lead vanadium germanide (PbVGe2) (P-4m2, No. 115), at the lattice parameters of PbSiGe2 / GGA-PBEsol / mean nearest-neighbor separation: 2.483 Å / average V-site bond length (4 nearest neighbors): 2.391 Å
titanium niobium nitride (Ti7NbN8) (C2/m, No. 12) / GGA-PBEsol / unit cell dimension a: 9.453 Å / unit-cell edge length b: 4.233 Å / cell parameter along the c axis: 8.456 Å / ρ: 5.926 g/cm³ / mean nearest-neighbor separation: 2.091 Å / interaxial angle β in the conventional cell: 116.5 degrees
GaAlPAs (Pm, No. 6) / GGA-PBEsol (remark: doubtful) / hole conductivity effective mass (directional harmonic mean): 0.216 m_e
Hg3CdS2Se2 (P3m1, No. 156), at a pressure of 8 GPa / HSE / computed Eg (direct): 0.453 eV
GaTlSSe, 2D sheet / LDA / computed energy band gap: 0.47 eV
Cd2Cs2Cl3I3 (P-4m2, No. 115) / HSE / computed energy band gap: 1.31 eV
RhCo2 intermetallic (P-3m1, No. 164) / PET-OMat-S (machine-learned potential) / volume: 12.2 Å³ per atom
Rb2CdHfS4 (P-6m2) / PET-OMat-S (machine-learned potential) / formation energy per atom: -0.89 eV atom⁻¹
titanium molybdenum tin sulfide (TiMo2SnS8) (C2/m, No. 12) / GGA-PBEsol / unit cell dimension a: 11.45 Å / unit-cell edge length b: 6.461 Å / cell parameter along the c axis: 7.375 Å / ρ: 4.355 g/cm³ / mean nearest-neighbor separation: 2.414 Å / interaxial angle β in the conventional cell: 120.7 degrees
YGa2BN4 (P3m1), on the lattice of ScGa2BN4 / r²SCAN / hole conductivity effective mass (directional harmonic mean): 0.685 m_e
barium bismuth tantalum sulfide (Ba2BiTaS6) (Fm-3m, No. 225) / HSE06@PBE / computed energy band gap: 2.03 eV
BYNO (Ba2YNbO6) (Fm-3m, No. 225), +0.75% isotropic strain within the (110) plane / SevenNet-0 (machine-learned potential) / volume: 15.9 Å³ per atom; vs lab value: unstrained Ba2YNbO6 (Fm-3m): volume 14.99 Å³/atom (diffraction)
1T-hafnium diselenide / rev-vdW-DF2 / computed Eg (direct): 1.463 eV; vs lab value: smallest direct gap 2.02 eV (1T, reflectivity)
LiNaSb2Se4 (Pmm2, No. 25), ε_[001] = +2%, uniaxial / GGA-PBE / volume: 25.8 Å³ per atom
Ga4Se3S (P3m1) / PBE+D3(BJ) / unit cell dimension a: 3.726 Å / cell parameter along the c axis: 31.52 Å / ρ: 4.800 g/cm³ / mean nearest-neighbor separation: 2.436 Å
Ag11CuSn4 intermetallic (Pmm2, No. 25), -2.4% isotropic strain within the (001) plane / revTPSS / computed energy band gap: 0.00 eV
WN (Fm-3m) / TPSS / average DOS within approximately ±0.2 eV of the Fermi level: 0.661 states/eV per atom / average vF: 8.034 10⁵ m/s
Cd3PBi (Cmme) / GGA-PBE / ρ: 6.976 g/cm³ / mean nearest-neighbor separation: 2.749 Å / unit cell dimension a: 7.859 Å / unit-cell edge length b: 10.76 Å / cell parameter along the c axis: 6.498 Å / average Bi-site bond length (6 nearest neighbors): 3.160 Å
AlGa2NAs2 (I-4m2, No. 119) / GGA-PBEsol / formation energy per atom: -0.19 eV atom⁻¹
Ti2CSi (R-3m, No. 166), -1.6% isotropic strain within the (0001) plane / GGA-PBEsol / volume: 12.5 Å³ per atom
vanadium manganese oxide (VMn3O6) (Cmmm, No. 65) / PBE+U / volume: 11.1 Å³ per atom
HfPtS4 (P2/m), +3% uniaxial strain along [100] / PET-MAD-S 1.6+D3(BJ) (machine-learned potential) / volume: 21.0 Å³ per atom
hafnium chromium nitride (Hf2CrN3) (P-3m1, No. 164) / SevenNet-l3i5 (machine-learned potential) / polycrystalline shear modulus in the Voigt-Reuss-Hill approximation: 109.0 GPa / polycrystalline Young's modulus (Hill): 292.4 GPa / c11: 488.4 GPa / c12: 285.9 GPa / c13: 220.3 GPa / c33: 384.0 GPa
Hg2AsCl (R3m) / GGA-PBEsol / average DOS within approximately ±0.2 eV of the Fermi level: 0.166 states/eV per atom
cubic perovskite cesium calcium bromide, at a pressure of 6 GPa / GGA-PBE / volume: 31.6 Å³ per atom
theta-CuAl2 (I4/mcm, No. 140) / GGA-PBE / unit cell dimension a: 6.055 Å / cell parameter along the c axis: 4.886 Å / ρ: 4.357 g/cm³ / mean nearest-neighbor separation: 2.538 Å; vs lab value: a = 6.063, c = 4.872 Å (CuAl2 type (tI12)), density 4.36 g/cm³ (θ)
scandium aluminum gallium oxide (Sc2AlGaO6) (R3, No. 146), +3.6% isotropic strain within the (0001) plane / LDA / electron band mass: 0.58 m_e
3R-niobium disulfide / LDA (VWN) / average DOS within approximately ±0.2 eV of the Fermi level: 0.858 states/eV per atom / average vF: 2.555 10⁵ m/s
indium gallium aluminum antimonide (In2Ga2AlSb5) (Imm2, No. 44), +1.5% isotropic strain within the (001) plane / GGA-PBE / average in-plane normal stress (+ tensile, − compressive): 0.920 GPa
strontium titanium iridium oxide (Sr2TiIrO6) (P4/mmm, No. 123) / MACE-MPA-0 (machine-learned potential) / K0: 171 GPa
Th2PO2I (P4mm, No. 99) / MACE-MPA-0 (machine-learned potential) / min. optical phonon freq. at Γ (imag. as negative): 55.21 cm⁻¹
BiSb3SeTe5 (Cm), +2.4% biaxial strain in the (100) plane / PBE+D3(BJ) / maximum distance from Sb to its first-shell neighbors: 3.226 Å / lattice strain perpendicular to the (100) planes: -2.642 %